Computed values

r²SCAN gives rhombohedral Bi [R-3m] (under uniaxial strain of +1.5% in the [11-20] direction) a unit cell dimension a of 4.536 Å, a lattice parameter c of 12.27 Å, a mass per unit volume of 9.434 g/cm^3, an average nearest-neighbour interatomic distance of 3.070 Å, a shortest center-to-vertex distance in the Bi coordination polyhedron of 3.070 Å and a longest center-to-vertex distance in the Bi coordination polyhedron of 3.624 Å. As measured, unstrained Bi (R-3m) has a density of 9747 kg/m³. As measured, unstrained Bi (rhombohedral, R-3m) has a = 4.546 Å. r²SCAN predicts that Nb3VCrN5 [R3m] has a cell volume per atom of 10 A^3/atom. vdW-DF-cx predicts that LuAu2 [P6/mmm] (under uniaxial strain of +1.2% in the [0001] direction) (remark: without LO-TO splitting) has a highest optical phonon frequency at Γ of 167 cm-1. r²SCAN gives CsSrCO3F [P-6m2] (biaxially strained by -2% in the (11-20) plane) an energy difference ΔE with respect to the unstrained lattice of 4.865 meV per atom and a direction-averaged in-plane stress σip (positive for tension) of -2.042 GPa. rMGGAC predicts that BeAg2SnTe3S [P1] has an energy at which optical absorption first reaches 10 per micrometre of 1.980 eV, a R(589 nm) of 34.24 %, a n(589 nm) of 3.559, an extinction coefficient κ (λ = 589 nm) of 0.929, a n(193 nm) of 1.897 and an extinction coefficient κ (λ = 193 nm) of 1.961. HSE predicts that MoNi7 [P-6m2] (biaxially strained by -0.5% in the (0001) plane) has a density of states within about 0.2 eV of the Fermi energy of 0.550 states/eV per atom, an energy difference ΔE with respect to the unstrained lattice of 0.735 meV per atom and a direction-averaged in-plane stress σip (positive for tension) of -2.160 GPa. rev-vdW-DF2 predicts that OF2 [Fm-3m] has a cell volume per atom of 10 A^3/atom. r²SCAN predicts that Ba2Cu2STeF2 [P4mm] has a heat of formation of -2.2 eV/atom. r²SCAN predicts that W2Co3PtNi2 [Pmm2] has a ΘD (elastic) of 408.6 K. r²SCAN gives hcp Rh [P63/mmc] a cell volume per atom of 14 A^3/atom. When Rh (Fm-3m) is measured, the volume is 13.75 Å³/atom (diffraction). GGA-PBEsol predicts that Y2AuMg [Fm-3m] has a density of states within about 0.2 eV of the Fermi energy of 0.872 states/eV per atom and a Fermi-surface average of vF of 3.257 10⁵ m/s. rev-vdW-DF2 gives Zr3SSe3Te2 [P3m1] a density of states within about 0.2 eV of the Fermi energy of 0.264 states/eV per atom.